{"compound": "BiSr4Br5", "space_group": "C2/m", "method": "MGGAC", "harmonic mean of the directional hole effective masses [m0]": 0.649}
{"compound": "TlNa2PS4", "space_group": "I-42m", "method": "LDA", "remark": "doubtful", "harmonic mean of the directional hole effective masses [m0]": 0.724}
{"compound": "W3Se5S", "space_group": "Cm", "method": "TASK", "harmonic mean of the directional hole effective masses [m0]": 0.754}
{"compound": "Mo3W2S2Se8", "space_group": "Cm", "method": "r2SCAN+D3(BJ)-ATM", "harmonic mean of the directional hole effective masses [m0]": 0.872}
{"compound": "CaSrPb2Te4", "space_group": "P2/m", "method": "r2SCAN", "harmonic mean of the directional hole effective masses [m0]": 0.322, "G_VRH [GPa]": 23.49, "VRH-averaged elastic modulus E [GPa]": 58.82, "isotropic Poisson ratio (VRH)": 0.252, "longitudinal acoustic velocity (polycrystalline average) [km/s]": 3.384, "polycrystalline shear wave velocity [km/s]": 1.949}
{"compound": "NiMgO3", "space_group": "R-3", "method": "TASK", "harmonic mean of the directional hole effective masses [m0]": 4.701}
{"compound": "CsI2F", "space_group": "P4/mmm", "method": "LDA", "harmonic mean of the directional hole effective masses [m0]": 1.163}
{"compound": "In2ScN3", "space_group": "Immm", "method": "LDA", "harmonic mean of the directional hole effective masses [m0]": 0.428}
{"compound": "rhombohedral CrCl3", "space_group": "R-3", "method": "vdW-DF-cx", "harmonic mean of the directional hole effective masses [m0]": 2.737, "maximum atom-resolved spin moment [Bohr magnetons]": 2.955, "experiment": "ordered moment 2.86 μB (for Cr, at 5.5 K, by neutron diffraction, on a single crystal)"}
{"compound": "YTeBr", "space_group": "Pmmn", "method": "r2SCAN+D3(BJ)", "remark": "doubtful", "harmonic mean of the directional hole effective masses [m0]": 0.501}
{"compound": "NbRhO4", "space_group": "P2/c", "method": "r2SCAN+D3(BJ)", "harmonic mean of the directional hole effective masses [m0]": 1.532}
{"compound": "thortveitite-type V2Cd2O7", "method": "r2SCAN+D3(BJ)", "harmonic mean of the directional hole effective masses [m0]": 2.031}
{"compound": "BaSeAsPO8", "space_group": "Cm", "method": "PBEsol", "remark": "doubtful", "harmonic mean of the directional hole effective masses [m0]": 2.952}
{"compound": "MgSr2S3", "space_group": "P-3m1", "method": "LDA", "harmonic mean of the directional hole effective masses [m0]": 0.473}
{"compound": "BiHgCsF6", "space_group": "P312", "method": "r2SCAN", "remark": "doubtful", "harmonic mean of the directional hole effective masses [m0]": 5.309}
{"compound": "Ga6In2Se7S", "space_group": "Cm", "method": "r2SCAN+D4", "harmonic mean of the directional hole effective masses [m0]": 0.333}
{"compound": "Zn5Cd3S8", "space_group": "Cm", "method": "PBEsol", "harmonic mean of the directional hole effective masses [m0]": 0.395, "mixing enthalpy with respect to P63mc ZnS and P63mc CdS [meV per atom]": 16.62}
{"compound": "HgBa2P2", "space_group": "Cmc21", "method": "r2SCAN", "harmonic mean of the directional hole effective masses [m0]": 0.313}
{"compound": "AlGa3Sc2N6", "space_group": "Cmmm", "method": "LDA", "remark": "doubtful: the gap is so narrow that the bands may be inverted", "harmonic mean of the directional hole effective masses [m0]": 0.382}
{"compound": "SrCaY4O8", "space_group": "Amm2", "method": "mBJ", "remark": "doubtful", "harmonic mean of the directional hole effective masses [m0]": 1.797}
{"compound": "Ac2GeI2", "space_group": "C2/m", "method": "rev-vdW-DF2", "remark": "doubtful", "harmonic mean of the directional hole effective masses [m0]": 0.426}
{"compound": "PtSnHfSe6", "space_group": "Cm", "method": "r2SCAN+D3(BJ)-ATM", "remark": "doubtful", "harmonic mean of the directional hole effective masses [m0]": 0.808}
{"compound": "AlPTe2Se2", "space_group": "P1", "method": "vdW-DF3-opt1", "remark": "doubtful: it relaxed to a cell whose proportions differ from the given one's by over 8%", "harmonic mean of the directional hole effective masses [m0]": 0.333}
{"compound": "GeBi2S4", "space_group": "R-3m", "method": "LDA", "remark": "doubtful", "harmonic mean of the directional hole effective masses [m0]": 0.403}
{"compound": "W2SeTe3", "space_group": "P2/m", "system": "sheet, 2 layers", "method": "rev-vdW-DF2", "harmonic mean of the directional hole effective masses [m0]": 1.942}
{"compound": "CoAsTe", "space_group": "P213", "method": "r2SCAN+rVV10", "harmonic mean of the directional hole effective masses [m0]": 0.331}
{"compound": "Li3NbO4", "space_group": "Pmn21", "method": "LDA", "remark": "doubtful", "harmonic mean of the directional hole effective masses [m0]": 3.402}
{"compound": "Hg2SiTe4", "space_group": "I-42m", "method": "PBEsol", "harmonic mean of the directional hole effective masses [m0]": 0.155, "G_VRH [GPa]": 12.69, "VRH-averaged elastic modulus E [GPa]": 32.72, "stiffness matrix element C11 [GPa]": 41.05, "stiffness matrix element C12 [GPa]": 14.13}
{"compound": "GaAl4As4Sb", "space_group": "C2", "method": "PBEsol", "harmonic mean of the directional hole effective masses [m0]": 0.206}
{"compound": "AlGaS3", "space_group": "Cmc21", "system": "nanosheet, 2 monolayers", "method": "rVV10", "harmonic mean of the directional hole effective masses [m0]": 1.735}
{"compound": "Zn3Cd2SSe4", "space_group": "C2", "method": "PBEsol", "harmonic mean of the directional hole effective masses [m0]": 0.235, "G_VRH [GPa]": 23.15, "VRH-averaged elastic modulus E [GPa]": 61.71, "isotropic Poisson ratio (VRH)": 0.333, "longitudinal acoustic velocity (polycrystalline average) [km/s]": 4.150}
{"compound": "BaSr5N3H3", "space_group": "P31m", "method": "r2SCAN", "remark": "doubtful", "harmonic mean of the directional hole effective masses [m0]": 2.962}